At the r2SCAN level, CTl2Y6 (No. 225) (remark: the magnetic order is undecided) shows a magnetic moment of 0.13 μB per atom.
At the r²SCAN+rVV10 level, CrPSe3 (No. 12) shows a κ-weighted median phonon MFP (r2SCAN, BTE, 300 K) of 42.5 nm and a proportion of heat-carrying phonon scattering due to four-phonon interactions in an r2SCAN BTE calculation at 300 K of 8.7 %.
According to r²SCAN+rVV10, In4K (No. 139) has a G of 17 GPa and a Young's modulus of 44 GPa.
At the PBEsol level, Sr3Cu2Si3 (Amm2) shows a ΔE_f of -0.28 eV atom⁻¹.
According to r2SCAN, AgDyHg (No. 194) (no spin) has a V/N of 22.4 Å³/atom.
Experimentally, Ba2O6SrU (perovskite type) has a formation enthalpy of -3257.3 kJ/mol (298.15 K, solution calorimetry). According to r2SCAN, Ba2O6SrU (No. 225) has a ΔE_f of -3.27 eV atom⁻¹.
At the r2SCAN level, Ti5Ga3O (P63/mcm) shows a G of 96 GPa and a Young's modulus of 236 GPa.
According to r²SCAN+rVV10, chalcopyrite GeSb2Zn has a bulk modulus of 55 GPa.
At the r2SCAN level, the (1 1 0) surface plane of Ag2CdGeSe4 (No. 82) (remark: perhaps lowered by a distortion) shows a specific surface energy of 0.40 J m⁻².
At the r2SCAN level, InNi2Tm2 (No. 127) (remark: 4f moments left out) shows a magnetic moment of 0.00 μB per atom.
At the r2SCAN level, LuRu2Si2 (I4/mmm) shows a frequency increase Δω of the highest Raman mode on a linear contraction of 1% of 31.4 cm⁻¹.
According to G₀W₀@r²SCAN, PPdSr (No. 194) has an inelastic lifetime τ of 2 eV electrons in the G0W0 approximation of 13.6 fs, a single-shot GW inelastic MFP of excited electrons at 2 eV of 5.9 nm, a single-shot GW inelastic MFP of excited electrons at 5 eV of 1.6 nm, a τ_h at 2 eV (G₀W₀) of 4.7 fs and a hole IMFP at 2 eV (G0W0) of 2.2 nm.
In experiments on Al3Zr2 (Fdd2), the formation enthalpy is -298 kJ/mol (orthorhombic Al3Zr2 type (oF40), 298 K, solution calorimetry in liquid Al). According to r2SCAN, Al3Zr2 (No. 43) has a ΔE_f of -0.57 eV atom⁻¹.
At the HSE06 level, GaKSb4 (No. 62) shows a V/N of 33.4 Å³/atom.
According to r²SCAN+U, F4Li2OV (No. 63) (remark: the magnetic order is undecided) has a magnetic moment of 0.12 μB per atom.
At the r2SCAN level, Ba2LuSbO6 (Fm-3m) shows a ΔE_f of -2.96 eV atom⁻¹.
According to Eliashberg theory (on r²SCAN's linear response, with PBEsol's spin-orbit correction), HfNi4P2 (P42/mnm) has a γ (r2SCAN, with SOC correction if any) of 18.57 mJ/(mol K²), an anisotropic Eliashberg T_c (r2SCAN, with any spin-orbit correction) of 0.7 K, an electron-phonon coupling constant λ of 0.41, an isotropic Eliashberg T_c of 0.4 K, a London magnetic penetration depth of the defect-free crystal (r2SCAN plus any SOC correction) of 70 nm and a ξ_0 (clean limit) of 583 nm.
At the Boltzmann equation in the hybrid HSE06 level, chalcopyrite magnesium germanium arsenide shows a fractional contribution of the wave-like channel to κ_ph at T = 300 K (BTE, HSE06 force constants) of 1.00 %, a lattice thermal conductivity anisotropy ratio κ_max/κ_min at 300 K (BTE, HSE06) of 1.14, a lattice contribution to the thermal conductivity at 300 K, minimized over direction (Boltzmann equation, HSE06 hybrid functional) of 15.05 W/(m·K), an average phonon linewidth as a percentage of frequency at 300 K from a BTE calculation at the HSE06 level of 0.60 % and an average lattice thermal conductivity at 300 K (HSE06) of 15.7 W/(m·K).
At the HSE06 level, Ca2SSe2Zn (No. 36) shows a magnetic moment of 0.00 μB per atom.
At the HSE06 level, AsInS4 (No. 82) shows a minimum vertical separation between the two lowest conduction bands near the CBM (HSE06, up to 5 eV) of 1.20 eV.
At the Ziman's formula (on r²SCAN's electron-phonon coupling, with PBEsol's spin-orbit correction) level, Li2Pd3Pt (No. 12) shows a d ln ρ_e-ph/dT at T = 300 K (r2SCAN, SOC-corrected where applicable) of 0.355 % per K.
At the r²SCAN+rVV10, from the optical spectrum level, Nb3S3Ta6Te2 (No. 11) shows a Drude plasma energy ħω_p of 1.91 eV.
At the r²SCAN+rVV10 level, the (0001) surface plane of mitrofanovite Pt3Te4 shows a specific surface energy of 0.32 J m⁻².
According to HSE06, NbO4Zr (No. 12) has a calculated lowest direct bandgap of 1.36 eV.